Calculated properties

We ran DFT-PBEsol on nickel chromite (Fd-3m, cubic) (ε_biax = +1.5% in the (001) plane) and found that its theoretical band gap Eg is 0.0 eV. In experiments on unstrained NiCr2O4 (spinel, Fd-3m), the optical gap is 1.8 eV (ceramic, 298 K, direct-transition plot, UV-Vis absorption).
When Ga4Al2P5Sb (Cm) (+1.6% biaxial strain in the (010) plane) is calculated with HSE06@PBE, the theoretical band gap Eg is 1.1 eV.
We ran DFT-PBE on HfPtSe2Te2 (P2/m) and found that its N(E) within ~0.2 eV of EF is 0.210 states/eV per atom.
We ran rigid-ion Morse (force field) on magnesium dititanate (Pmmn, orthorhombic) (remark: doubtful: it relaxed to a cell whose proportions differ from the given one's by over 8%) and found that its E − E(Cmcm) is 178.8 meV per atom.
When rock-salt CaTe (Fm-3m) is calculated with DFT-PBE, the average ε∞ is 6.588, the polarization-averaged long-wavelength refractive index is 2.567 and the extraordinary minus ordinary refractive index is 0.000.
When CaO6Sr2W (P21/c, monoclinic) is calculated with PBE0@PBE, the theoretical direct band gap is 5.764 eV. In the lab, it shows a band gap of 3.51 eV (double perovskite, powder, optical gap quoted from earlier work).
We ran DFT-PBE on Ge5N8Sn (R-3m, rhombohedral) (+1% [1-100] uniaxial strain) and found that its average electron effective mass is 0.15 m₀.
We ran DFT-PBEsol on AlGa2In3P6 (P3m1, trigonal) (ε_biax = +1.2% in the (0001) plane) and found that its total energy per atom referenced to zero strain is 3.042 meV per atom and its mean in-plane normal stress in the tension-positive convention is 1.840 GPa.
When y-yttrium pyrosilicate is calculated with DFT-r2SCAN, the a-axis length is 5.038 angstrom, the b is 8.074 angstrom, the lattice parameter c is 7.342 angstrom, the mass density is 4.064 g cm⁻³, the mean nearest-neighbour (NN) spacing is 1.725 angstrom and the β (conventional cell) is 108.8 °. Experimentally, it has a = 5.036, b = 8.065, c = 7.327 Å (single crystal, single-crystal X-ray diffraction, on the paper's own axes). Experimentally, Y2Si2O7 (phase not stated) has a density of 4.06 g/cm³.
We ran HSE06@PBE on a sheet of WMoS2Te2 (+2.4% biaxial strain in its plane) and found that its conduction band minimum below the vacuum level is 3.9 eV.
We ran rev-vdW-DF2 on Ge8SSe7 (Pm, monoclinic) (ε_biax = +3% in the (001) plane) and found that its longest Ge bond length in the first coordination shell is 2.635 angstrom and its strain component in the direction normal to (001) is -1.206 %.
We ran RPBE on AgMo3 (P2/m, monoclinic) (-1.5% [100] uniaxial strain) and found that its theoretical band gap Eg is 0.0 eV.
When Al3As4In (P-43m, cubic) (uniaxially strained by +1% along [110], zero transverse strain) is calculated with DFT-PBE, the softest optical mode frequency at q = 0 (negative if unstable) is 69.34 cm-1.
When Cd4SSe2Te (P3m1, trigonal) is calculated with DFT-PBEsol (remark: without LO-TO splitting), the maximum zone-center phonon frequency (no LO-TO splitting) is 269 cm-1.
We ran PET-OMAD-S (machine-learned potential) on CuScSe4Zn2 (I-42m, tetragonal) (ε_biax = -3% in the (001) plane) and found that its total energy per atom referenced to zero strain is 6.958 meV per atom and its mean in-plane normal stress in the tension-positive convention is -1.669 GPa.
We ran DFT-PBEsol on Hf3Mo8Zr (R3m, rhombohedral) (ε_biax = +1.6% in the (0001) plane) and found that its average volume per atom is 18 A^3/atom.
We ran DFT-PBE on InAl3B2N6 (P3m1) and found that its average volume per atom is 10 A^3/atom.
We ran HSE06@PBE on hafnium germanate (Cmmm, orthorhombic) and found that its theoretical direct band gap is 3.558 eV.
We ran DFT-PBE on RuCuAl2 (Cmmm) (-1.5% biaxial strain in the (100) plane) and found that its N(E) within ~0.4 eV of EF is 0.304 states/eV per atom.
When BaCaO6Zr2 (P4/mmm, tetragonal) (with the lattice vectors of BaSrZr2O6) is calculated with DFT-PBE (remark: doubtful), the hole conductivity effective mass (directional harmonic mean) is 1.287 m₀.
We ran DFT-PBE on BaCaCd4Sb4 (P2/m, monoclinic) and found that its a-axis length is 7.916 angstrom, its b is 4.807 angstrom, its lattice parameter c is 8.271 angstrom, its mass density is 5.879 g cm⁻³, its mean nearest-neighbour (NN) spacing is 3.000 angstrom and its β (conventional cell) is 90.24 °.
When B2 AgMg (Pm-3m, cubic) is calculated with DFT (LDA), the average volume per atom is 17 A^3/atom. When AgMg (Pm-3m) is measured, the volume is 17.64 Å³/atom (diffraction).
We ran LAK on bcc iron (Im-3m, cubic) and found that its N(E) within ~0.2 eV of EF is 0.737 states/eV per atom, its average vF is 4.913 10⁵ m/s, its spin polarisation near the Fermi level is -69.01 % and its highest spin magnetic moment among all atomic sites is 2.898 μ_B. In the lab, Fe (Im-3m) shows an ordered moment of 2.2 μB (for Fe, polarized neutron diffraction).
We ran LAK on IPPdPt (P3m1, trigonal) (with the lattice vectors of PdPtAsI) and found that its N(E) within ~0.2 eV of EF is 0.717 states/eV per atom.